Simulation summary

When a (001) film of Pb (about 7 Å thick, with Ge for the outermost Pb) is calculated with r2SCAN, the work function Φ is 4.35 eV. We ran HSEsol on a sheet of GaTe and found that its valence band maximum below the vacuum level is 5.70 eV. When Pd2Si [P31m] is calculated with LDA, the density of states N(E) averaged over approximately E_F ± 0.4 eV is 0.216 states/eV per atom. We ran PBEsol on a Si_Sb center (site 2 of 2) in PtBiSb [R3] (1 in 8) and found that its substitutional energy is 0.35 eV. We ran PET-OMAD-S+D3(BJ) (machine-learned potential) on In2GaAl2As5 [R3m] (remark: without LO-TO splitting) and found that its maximum zone-center phonon frequency (no LO-TO splitting) is 374 cm-1. When a (0 0 1) slab of MoPt2-type VNi2 (3.8 Å film) is calculated with r2SCAN, the density of states N(E) averaged over approximately E_F ± 0.2 eV is 1.844 states/eV per atom. When RbLuOS [R3m] is calculated with PBE, the m_e* is 0.36 m_e. We ran PBEsol on a (0 1 0) slab of SiC [Cm] (5.8 Å film) and found that its valence band maximum below the vacuum level is 4.78 eV. When SiC (cubic, F-43m) is measured, the ionisation energy is 7 eV (photoemission threshold). We ran PBE on a (1 1 0) slab of PbSnS2 [Pmc21] (5.9 Å film) and found that its mean nearest-neighbour distance is 2.638 Å, its geometric slab thickness excluding atomic radii is 5.668 Å and its closest atom–atom distance is 2.573 Å. When the (010) surface of Cd3SSeTe [Imm2] (11.1 Å film) is calculated with PW91, the theoretical E_g is 1.06 eV. When a (110) surface slab of MnCo2Si (about 8 Å thick) is calculated with r2SCAN, the magnetization M is 1.30 μB per atom. When the (100) surface of GaAlAs2 [Pmn21] (8.1 Å film) is calculated with r2SCAN, the surface formation energy is 0.78 J/m². When the (11-20) surface of MgCd4Se5 [R3m] (4.4 Å film) is calculated with PBEsol+D3, the electron affinity is 3.59 eV. When Mg4AsBr4Cl [P-6] is calculated with PBEsol, the bulk elastic modulus is 31 GPa. When a Sn_Nb center in TaNbC2 [Pmma] (1 in 8) is calculated with RPBE (remark: doubtful: it includes the strain energy of another functional's geometry), the substitutional energy is 5.44 eV. We ran LAK on YTaO4 [P21] (remark: doubtful: it includes the strain energy of another functional's geometry) and found that its heat of formation is -3.55 eV atom⁻¹. In the lab, YTaO4 (M' monoclinic, P2/c) shows a formation enthalpy of -2067 kJ/mol (powder, 298 K, oxide melt solution calorimetry with literature oxide enthalpies). We ran r2SCAN on a (10-10) slab of RhCo [R-3m] (3.8 Å film) and found that its magnetization M is 1.66 μB per atom. We ran PBE on a (1 1 0) slab of chalcopyrite CuGaS2 (3.8 Å film) and found that its valence band maximum below the vacuum level is 5.75 eV. When a (1 1 0) slab of rutile-type SiO2 (12.0 Å film) is calculated with PBE, the electron affinity is 4.18 eV. In the lab, SiO2 (phase not stated) shows an electron affinity of 0.9 eV. When a Ga_Al center (next to 4 Pt) in Pt3CuAl8 [Cmmm] (1 in 16) is calculated with PBE, the density of states N(E) averaged over approximately E_F ± 0.4 eV is 0.367 states/eV per atom. When a Mo_Al center in CsCl-type AlRh (25% Mo) is calculated with PBE, the lattice constant a is 3.051 Å, the mean dopant-site bond length (CN = 8) is 2.642 Å and the ΔV/V (per-atom volumes) is 4.959 %. When a neutral Zn vacancy (site 3 of 3) in 6H-ZnS [P63mc] (36-atom cell) is calculated with PBEsol, the average outward displacement of the defect's nearest neighbors is -0.085 Å and the maximum host-atom displacement is 0.102 Å. We ran r2SCAN+rVV10 on a (1 1 1) slab of CoPd3 [Pm-3m] (4.5 Å film) and found that its magnetization M is 0.80 μB per atom. We ran PBEsol on Hf2Nb3CN4 [Cm] and found that its heat of formation is -1.41 eV atom⁻¹.